Computed values

When Ag2 S6 Te1 V3 in P$\bar{6}$2m (-2.4% uniaxial strain parallel to [1$\bar{1}$00]) is calculated with r²SCAN, the volume is 17.5 Å³ per atom. Measurements on unstrained Ag2 S6 Te1 V3 (P-62m) find a volume of 17.74 Å³/atom (293 K, diffraction).
When Cr1 O3 Pb1 in Pm$\bar{3}$m is calculated with PBE (remark: not the ground state), the bulk modulus is 178 GPa. When it is measured, the bulk modulus is 59 GPa (cubic perovskite, low-pressure phase, 298 K, equation-of-state fit with pressure derivative fixed at 4, high-pressure XRD).
We ran MACE-MPA-0 (machine-learned potential) on Cd1 Cu2 O4 Sn1 in P$\bar{3}$m1 (at 15 GPa) and found that its volume is 13.3 Å³ per atom.
When rock salt VC is calculated with rVV10, the density of states within about 0.2 eV of the Fermi level is 0.598 states/eV per atom, the mean Fermi velocity is 4.441 10⁵ m/s, the shear modulus (Hill average) is 201.9 GPa, the Young's modulus (Hill average) is 493.1 GPa, the elastic constant C11 is 609.2 GPa and the elastic constant C12 is 137.7 GPa. As measured, it has a shear modulus of 157 GPa (298 K) and a Young's modulus of 422 GPa.
When Al8P4Sb3As in R3m (-1.5% biaxial strain in the (0001) plane) is calculated with PET-OMAD-S (machine-learned potential), the energy relative to the unstrained cell is 4.674 meV/atom and the mean in-plane stress, positive in tension is -2.104 GPa.
When Hf1 O6 Pb1 Sn1 Sr1 in Pmmm (at 9 GPa) is calculated with PBE, the hole mass (harmonic mean over directions) is 0.599 m_e.
When Ge3 O8 Sn1 in P2 (+2% uniaxial strain parallel to [001]) is calculated with PBEsol, the energy relative to the unstrained cell is 3.501 meV/atom and the uniaxial stress, positive in tension is 5.875 GPa.
When SrMg4Hf in P-6m2 is calculated with LDA, the volume is 24.5 Å³ per atom.